Computed values

Fe (Fm-3m) / SevenNet-l3i5 (machine-learned potential) / incompressibility: 123 GPa [observed: Fe (Im-3m): bulk modulus = 160 GPa (approximate value)]
ordered Al0.5Ga0.5N (P4/mmm, #123) / PBEsol / ΔH_f: -0.73 eV/atom
MoIn2B2 (Imm2) / PBEsol / atomic volume: 15.3 Å3/atom
TaReSe4 (P-6m2, #187) / PET-OMat-S (machine-learned potential) (remark: doubtful: it includes the strain energy of another functional's geometry) / ΔH_f: -0.46 eV/atom
ordered In2S1.5Se1.5 (R32, #155), (10-10) plane strained biaxially by -3.6% / r2SCANh (remark: doubtful: the step to a band edge, which was taken from another method's bands, may not hold here) / calculated E_gap: 0.69 eV
TiSi2O6 (C222, #21), P2 chemical order, 67% hetero-pairs / AM05+U (remark: doubtful: it includes the strain energy of another functional's geometry) / relative energy taking the C222 atomic ordering with 67% unlike-species pairs as zero: 0.009 meV atom⁻¹
Rb2Pd3Se4 (Fddd, #70) / PBEsol / calculated E_gap: 0.86 eV
MgCu3S4 (P4mm, #99), at 16 gigapascals / LDA / N(E) within ~0.2 eV of E_F: 0.319 states/eV per atom
ordered Ge0.5Si0.5O2 (P21, #4), (100) plane strained biaxially by -2.4% / PBE / unit-cell parameter a: 5.084 Å / b lattice parameter: 4.977 Å / unit-cell parameter c: 6.964 Å / calculated density: 3.104 g/cm3 / out-of-plane strain normal to (100): 0.397 %
Al4TeSeS2 (Pm, #6) / PBEsol / ΔH_f: -0.58 eV/atom
Cs2LiInCl6 (R-3m), -0.8% biaxial strain in the (0001) plane / r2SCAN / unit-cell parameter a: 7.277 Å / unit-cell parameter c: 36.42 Å / calculated density: 3.580 g/cm3 / mean NN distance: 2.753 Å / smallest first-neighbour distance of indium: 2.524 Å / distance from In to its farthest first-shell neighbor: 2.529 Å [observed: unstrained Cs2LiInCl6 (R-3m): a = 7.318, c = 36.24 Å (diffraction)]
Na6MnO4 (P63mc, #186) / PET-OMat-S (machine-learned potential) / incompressibility: 49 GPa
YbTiWO6 (P4mm, #99) / WC (remark: doubtful) / N(E) within ~0.2 eV of E_F: 0.593 states/eV per atom
MoPd2NiGe2 (P-4m2, #115), (100) plane strained biaxially by -2.4% / MACE-MPA-0 (machine-learned potential) / energy difference ΔE with respect to the unstrained lattice: 6.967 meV atom⁻¹ / average in-plane stress (tensile positive): -3.309 GPa
GaNbSe4 (P2/m, #10) / PBE+D2 (remark: doubtful: it includes the strain energy of another functional's geometry) / ΔH_f: -0.52 eV/atom
In2Al3As3Sb2 (P1, #1), lattice fixed to that of Ga2Al3As3Sb2 / PBEsol / mean NN distance: 2.488 Å / average nearest-neighbor distance at the 4-coordinate In site: 2.635 Å
anduoite (RuAs2) / PET-MAD-S 1.6 (machine-learned potential) / ΔH_f: -0.44 eV/atom
InTe, free-standing 2D crystal, lattice fixed to that of InSe / HSE06@PBE / calculated minimum direct band gap: 2.269 eV
MnAlO3 (P-1) / PBE / calculated E_gap: 1.25 eV
Si2GeSn (P-4m2), +2.4% biaxial strain in the (001) plane / PET-OMat-S (machine-learned potential) (remark: without LO-TO splitting) / highest Γ-point phonon frequency: 351 1/cm
Sc2GaAl2N5 (R-3m, #166), lattice fixed to that of Sc2InAl2N5 / r2SCAN / calculated minimum direct band gap: 1.988 eV
MnVNP (Cc, #9), +1.6% biaxial (001) strain at constant perpendicular cell length / r2SCAN (remark: doubtful: the average over energy may be far from the value at the Fermi level itself, and can even change the other way) / N(E) within ~0.4 eV of E_F: 0.751 states/eV per atom
ScTaO4 (P-1, #2), +1.5% strain along [100], no Poisson relaxation / SevenNet-l3i5 (machine-learned potential) / energy difference ΔE with respect to the unstrained lattice: 2.295 meV atom⁻¹ / uniaxial normal stress (compression negative): 4.339 GPa
Cd3S2Se (P3m1, #156), at 3 gigapascals / Stillinger-Weber (force field) / G_Hill: 39.83 GPa / E_VRH: 99.62 GPa / elastic tensor component C11: 122.0 GPa / elastic tensor component C12: 40.30 GPa / elastic tensor component C13: 36.79 GPa / elastic tensor component C33: 127.1 GPa
MnCoB2 (Pmn21, #31), [100] axis strained uniaxially by +0.5% / PET-OMat-S (machine-learned potential) / atomic volume: 8.1 Å3/atom
LuTaO4 (P21/c, #14) / r2SCAN+rVV10 / calculated minimum direct band gap: 4.211 eV
Sb2S2Te (I4/mmm, #139), at 2 gigapascals / PBE / atomic volume: 24.9 Å3/atom
Ge2SbInTe5 (P3m1, #156) / r2SCAN+rVV10 / ΔH_f: -0.15 eV/atom
L12 Ni3Fe (Pm-3m), +2% biaxial strain in the (001) plane / LAK / atomic volume: 11.7 Å3/atom [observed: unstrained Ni3Fe (Pm-3m): volume = 11.14 Å³/atom (diffraction)]
Cd4Hg2SeS5 (P3m1, #156), (11-20) plane strained biaxially by +3% / PBEsol / energy difference ΔE with respect to the unstrained lattice: 12.33 meV atom⁻¹ / average in-plane stress (tensile positive): 2.551 GPa
VSe2, free-standing 2D crystal, in-plane ε_xx = ε_yy = +0.8% / PBEsol (remark: not the ground state) / work function: 5.04 eV
GeS, free-standing 2D crystal, in-plane ε_xx = ε_yy = +3% / MACE-MPA-0 (machine-learned potential) / lowest zone-centre optic mode frequency (negative when imaginary): 79.94 1/cm